At the HSE06 level, VAg2KS4 [I-42m, No. 121] shows a calculated band-gap energy of 0.4 eV. At the DD-RSH-CAM level, CaLiP [Pnma, No. 62] shows a calculated band-gap energy of 2.2 eV. At the HSE06 level, TaCBr [Pmmn, No. 59] shows a calculated band-gap energy of 0.0 eV. At the r2SCAN level, AlLaH6 [R-3m, No. 166] shows a calculated band-gap energy of 2.9 eV. At the r2SCAN+rVV10 level, Na3C [P-3] shows a calculated band-gap energy of 0.0 eV. At the DD-r2SCANH with spin-orbit coupling level, Ta2Pb2O7 [Ima2, No. 46] shows a calculated band-gap energy of 3.8 eV. According to G0W0 with spin-orbit coupling, demicheleite-(Cl) (BiSCl) [Pnma] has a calculated band-gap energy of 2.2 eV. In the lab, it shows a band gap of 1.89 eV (experimental value quoted from Springer Materials). At the r2SCAN level, AuSb [Fm-3m, No. 225] shows a calculated band-gap energy of 0.0 eV. At the HSE06 level, KTaSiS5 [P1] shows a calculated band-gap energy of 1.9 eV. According to PBE0, WNa2O4 [C2/c, No. 15] has a calculated band-gap energy of 6.2 eV. At the r2SCAN+rVV10 level, PdRhO2 [R-3m] shows a calculated band-gap energy of 0.0 eV. Experimentally, PdRhO2 (R-3m) has a band gap of 0 eV (metallic, no gap). At the HSE06 level, NaSH [R3m, No. 160] shows a calculated band-gap energy of 4.5 eV. According to HSE06, BaLiSb [Pnma, No. 62] has a calculated band-gap energy of 1.0 eV. According to HSE06, CrLiS2 [I4_1/amd, No. 141] has a calculated band-gap energy of 1.6 eV. According to HSE06, GaNbO4 [C2/m] has a calculated band-gap energy of 5.1 eV. According to HSE06+D3, PdIBr [P21] has a calculated band-gap energy of 1.1 eV. According to HSE06, ReKN2 [P6_3/mmc, No. 194] has a calculated band-gap energy of 0.3 eV. At the r2SCAN level, BeNiZr [P6_3/mmc, No. 194] shows a calculated band-gap energy of 0.0 eV. At the HSE06 level, KNO [C2/m, No. 12] shows a calculated band-gap energy of 3.9 eV. According to G0W0 with spin-orbit coupling, NaSbO2 [C2/c, No. 15] has a calculated band-gap energy of 2.9 eV. At the PBEsol level, La2SiBr2 [P2_1/m, No. 11] shows a calculated band-gap energy of 0.0 eV. According to HSE06, ZrLi2Cl6 [P-31m, No. 162] has a calculated band-gap energy of 4.5 eV. At the r2SCAN+rVV10 level, SbTeCl [Pnma, No. 62] shows a calculated band-gap energy of 1.3 eV. At the HSE06 level, AuLiF6 [R-3, No. 148] shows a calculated band-gap energy of 4.3 eV. According to DD-r2SCANH with spin-orbit coupling, Ti2BiNaO6 [R3, No. 146] has a calculated band-gap energy of 4.0 eV. Experimentally, Bi0.5Na0.5TiO3 (rhombohedral perovskite, R3c) has a band gap of 3.07 eV (powder, UV-vis absorption). According to HSE06, CuLi5As2 [P-6m2, No. 187] has a calculated band-gap energy of 0.0 eV. According to PBEsol, CaNaP [Pmc2_1, No. 26] has a calculated band-gap energy of 1.3 eV. According to DD-r2SCANH with spin-orbit coupling, Lu2CBr2 [R-3m, No. 166] has a calculated band-gap energy of 1.9 eV. According to HSE06, CdCsP [P-6m2, No. 187] has a calculated band-gap energy of 0.9 eV. At the r2SCAN+rVV10 level, Cd3K2BH4 [P3, No. 143] shows a calculated band-gap energy of 0.0 eV. According to HSE06, GeTe [Cmc2_1, No. 36] has a calculated band-gap energy of 0.9 eV. Experimentally, GeTe (amorphous) has an optical gap of 0.7 eV (amorphous). At the DD-RSH-CAM with spin-orbit coupling level, CdIn4I2Br4 [P4/mnc] shows a calculated band-gap energy of 1.9 eV.